Computed values

Formula, Symmetry, Theory, Volume [Å3/atom], experiment
Al2Ga4P3As3, Cm, SevenNet-0 (machine-learned potential), 22.2, -
ZnGeO3, C2/m, rigid-ion Morse (force field), 10.6, -
ordered ZnS0.6Se0.4, Cm, r²SCAN, 20.8, -
C40 TaSi2, P6222, PET-OMAD-S (machine-learned potential), 14.3, volume = 14.47 Å³/atom (diffraction)
B3NP2, Imm2, r²SCAN, 9.6, -
YSc2GaN4, I4/mmm, GGA-PBEsol, 11.7, -
wurtzite HgTe, P63mc, GGA-PBEsol, 34.5, HgTe (F-43m): volume = 33.50 Å³/atom (diffraction)
Ba2HfZrS6, P4/mmm, SevenNet-0 (machine-learned potential), 25.6, -
SnPbSe2, P4/mmm, GGA-PBE, 29.0, -
YAlSc4In2N8, C2/m, DFT-LDA, 11.4, -
BiSbSeTe2, Pm, r2SCAN+D3(BJ), 32.1, -
TiPtSi, F-43m, PET-MAD-S 1.6 (machine-learned potential), 16.8, -
Mn2Fe3, Fmmm, PET-OMat-S (machine-learned potential), 11.2, -
monoclinic ZrO2, P21/c, vdW-DF-cx, 11.7, "volume = 11.73 Å³/atom (298 K, diffraction)"
dhcp Al, -, GGA-PBE, 16.5, Al (Fm-3m): volume = 16.60 Å³/atom (diffraction)
PtSSe, P21/m, DFT-LDA, 18.3, -
GeSb2S2Te2, R3m, rev-vdW-DF2, 27.1, -
CaHgF2I2, R-3m, WC, 24.7, -
As2SSe2, Cm, MACE-MPA-0+D3(BJ) (machine-learned potential), 23.6, -
HfTiZr2O8, P1, PET-MAD-S 1.6 (machine-learned potential), 11.4, -
HfTa2C3, Immm, r²SCAN, 11.5, -
ScGaAl2P4, Pm, r²SCAN, 21.7, -
ordered ZnS0.2Se0.8, R3m, Stillinger-Weber (force field), 22.2, -
ordered Sn0.5Ge0.5O2, C2, GGA-PBE, 19.4, -
Co2AlSi2, P-3m1, MACE-MPA-0 (machine-learned potential), 12.4, -
high-pressure rhombohedral KO3Cl, -, DFT-LDA, 14.7, KO3Cl (P21/m): volume = 17.05 Å³/atom (diffraction)
CdAsP, I212121, GGA-PBEsol, 23.0, -
Cr3Si-type Nb3Al, -, r²SCAN, 17.4, -
Sr2HfRuO6, I4/m, MACE-MPA-0 (machine-learned potential), 13.3, -
TaWN2, P-6m2, PET-OMAD-S (machine-learned potential), 10.4, -
antifluorite Mg2Si, -, PET-OMAD-S (machine-learned potential), 21.1, volume = 21.22 Å³/atom (diffraction)
η-AuSn4, Ccce, GGA-PBE, 26.1, AuSn4 (Aea2): volume = 24.84 Å³/atom (diffraction)